## face-centered cubic Pt
r2SCAN meta-GGA results
Debye temperature from elastic wave velocities: 205.9 K
expt.: Debye temperature = 240 K (low-temperature value)

## reidite (ZrSiO4) (space group I41/a)
DFT (PBEsol) results
Debye temperature from elastic wave velocities: 716.6 K
expt.: ZrSiO4 (I41/amd): Debye temperature = 718 K (single crystal, from elastic constants, mean sound speed from measured single-crystal elastic constants)

## GaAl2P2As (space group Cm)
PET-OMat-S (machine-learned potential) results
Debye temperature from elastic wave velocities: 435.8 K

## TaMo2 (space group I4/mmm)
DFT (PBEsol) results
Debye temperature from elastic wave velocities: 396.3 K